Simulation summary

compound & symmetry & system & functional & remark & result & observed \\
\hline
O$_6$Sr$_2$TiZr & No. 87 & neutral O vacancy (V$_{\mathrm{O}}$) (6-fold site), periodic cell with 30 atoms & PBEsol & doubtful & cell spin magnetic moment 0.385 Bohr magnetons; max. atomic spin moment m$_s$ 0.053 Bohr magnetons & - \\
Cd$_4$S$_3$Se & No. 215 & Ag incorporated on the Cd sublattice (Ag$_{\mathrm{Cd}}$), 1 in every 16 substituted & PBEsol & - & lattice constant a 5.866 Å; average distance from the dopant site to its 4 nearest neighbors 2.504 Å; per-atom volume change ΔV/V$_0$ -0.732 % & - \\
ZnBr2 & - & sheet & HSE06 & - & computed band gap 4.66 eV & - \\
delafossite CuInO2 & R-3m & neutral O interstitial, 28-atom cell, from the pure elements & MACE-MPA-0 (machine-learned potential) & - & defect formation energy -0.42 eV & - \\
Co3RuSi8 & Pm-3m & - & PBEsol & doubtful: the cell and its end members may not have kept one structure & energy of mixing ΔE$_{mix}$ (reference states: CoSi$_2$ and RuSi$_2$, both in space group Fm$\bar{3}$m) 9.645 meV atom⁻¹ & - \\
CuPt-ordered GaInSb$_2$(11$\bar{2}$0) surface & - & slab thickness = 4.5 Å & PBEsol & - & average nearest-neighbor distance ⟨d$_{NN}$⟩ 2.656 Å; distance between the top and bottom atomic planes of the slab 3.031 Å; shortest interatomic distance 2.606 Å & - \\
Si$_4$TiV(0 0 1) surface & No. 13 & slab thickness = 4.1 Å & PBE & - & average nearest-neighbor distance ⟨d$_{NN}$⟩ 2.420 Å; distance between the top and bottom atomic planes of the slab 3.113 Å; shortest interatomic distance 2.357 Å & - \\
GeSi$_3$Sn$_2$(1 0 0) surface & No. 44 & H-capped slab of thickness 8.2 Å & PBEsol & - & computed band gap 0.84 eV & - \\
Ba2PdO3 & Immm & (100) surface, 5.8 Å film & PBE & - & E$_{vac}$ − E$_F$ 2.94 eV & - \\
As$_2$Fe$_2$Sr & No. 139 & - & PBE & doubtful & lattice constant a 3.968 Å; length of lattice vector c 11.61 Å; theoretical density 6.341 g/cm3; average nearest-neighbor distance ⟨d$_{NN}$⟩ 2.510 Å; shortest interatomic distance 2.315 Å & a = 3.929, c = 12.317 Å, density 6.098 g/cm³ (ThCr2Si2 type, single crystal, 250 K, single-crystal x-ray diffraction) \\
CuP$_2$ & No. 14 & Hg incorporated on the Cu sublattice (Hg$_{\mathrm{Cu}}$), 1 in every 8 substituted & PBEsol & - & lattice constant a 5.843 Å; cell length b 4.834 Å; length of lattice vector c 7.454 Å; average distance from the dopant site to its 5 nearest neighbors 2.587 Å; per-atom volume change ΔV/V$_0$ 3.521 % & - \\
Si3GeO8 & C2 & neutral O vacancy (site 3 of 4), 48-atom cell, from the pure elements & PBEsol & - & defect formation energy 5.18 eV & - \\
epsilon-NTi$_2$ & - & - & PBE & doubtful: it includes the strain energy of another functional's geometry & formation energy -1.33 eV per atom & formation enthalpy -397.4 kJ/mol, or -1.373 eV/atom (handbook value quoted as experimental) \\
Hf4C3N & Pm-3m & - & SCAN & - & average volume per atom 12.0 A^3/atom & - \\
Al$_3$Ga$_4$InP$_8$ & No. 6 & - & PBEsol & - & energy of mixing ΔE$_{mix}$ (reference states: GaAlP$_2$ and GaInP$_2$, both in space group Pm) 2.733 meV atom⁻¹ & - \\
FeNi(10$\bar{1}$0) surface & No. 166 & slab thickness = 4.4 Å & LDA & doubtful: it includes the strain energy of another functional's geometry & specific surface energy 3.08 J/m2 & - \\
I$_6$MnTi & No. 146 & - & LDA & - & magnetization M 0.62 μ_B/atom & - \\
HfNi & - & (010)-oriented film, thickness ≈ 15 Å, Zr substituted for the outermost Hf & PBE & - & N(E) within ~0.2 eV of E$_F$ 0.735 states/eV per atom & - \\
GeIr(0 0 1) surface & No. 62 & slab thickness = 6.3 Å & r2SCAN & - & average nearest-neighbor distance ⟨d$_{NN}$⟩ 2.453 Å; distance between the top and bottom atomic planes of the slab 4.933 Å; shortest interatomic distance 2.444 Å & - \\
In2Ga2Se3Te & Pm & - & PBEsol+D3(BJ) & doubtful: the gap is so narrow that the bands may be inverted & hole conductivity effective mass (directional harmonic mean) 0.090 m0 & - \\
HfZrO4 & P21/m & (010) surface, 7.2 Å film & LAK & - & EA 2.18 eV & - \\
MoS$_2$Se$_2$W & No. 156 & Bi incorporated on the S sublattice (Bi$_{\mathrm{S}}$) (site 2 of 4), 1 in every 12 substituted & r2SCAN+rVV10 & - & lattice constant a 3.244 Å; length of lattice vector c 26.01 Å; average distance from the dopant site to its 3 nearest neighbors 2.873 Å; per-atom volume change ΔV/V$_0$ 2.173 % & - \\
CoNi2Si6 & Immm & (100) surface, 5.7 Å film & r2SCAN & - & average nearest-neighbor distance ⟨d$_{NN}$⟩ 2.288 Å; distance between the top and bottom atomic planes of the slab 3.827 Å; shortest interatomic distance 2.255 Å & - \\
MoSi$_4$W & No. 12 & - & PBEsol & - & N(E) within ~0.2 eV of E$_F$ 0.082 states/eV per atom & - \\
R8 Si & R-3 & (10-11) surface, 10.5 Å film, hydrogen-capped & PBE & - & IP 4.38 eV & - \\
ThSiO4 & I41/amd & (110) surface, 12.6 Å film & HSEsol & - & computed band gap 5.83 eV & - \\
C$_2$NbSi(11$\bar{2}$0) surface & No. 160 & slab thickness = 9.6 Å & PBE & - & N(E) within ~0.2 eV of E$_F$ 0.315 states/eV per atom & - \\
CsF$_6$KSi & No. 216 & - & PBEsol & - & isotropic shear modulus μ (Hill approximation) 8.67 GPa; isotropic Young's modulus in the Voigt–Reuss–Hill (VRH) scheme 22.72 GPa; maximum zone-centre vibrational frequency of the computational cell 716.9 cm⁻¹; energy of mixing ΔE$_{mix}$ (reference states: Cs$_2$SiF$_6$ and K$_2$SiF$_6$, both in space group Fm$\bar{3}$m) 17.31 meV atom⁻¹; longitudinal sound velocity v$_l$ (polycrystalline) 3.080 km/s & - \\
FTaV & No. 8 & - & PET-MAD-S 1.6 (machine-learned potential) & doubtful: it relaxed to a cell whose proportions differ from the given one's by over 8%; without LO-TO splitting & highest optical phonon frequency at Γ 366 cm⁻¹ & - \\
Al$_2$As$_3$In$_3$P$_2$ & No. 8 & - & PBEsol & - & B$_0$ 67 GPa & - \\
NiSb$_2$(0 1 0) surface & No. 58 & slab thickness = 9.6 Å & MACE-MPA-0 (machine-learned potential) & - & specific surface energy 0.60 J/m2 & - \\
ZrTiSi2 & Pmn21 & (100) surface, 7.5 Å film & r2SCAN & - & E$_{vac}$ − E$_F$ 3.70 eV & - \\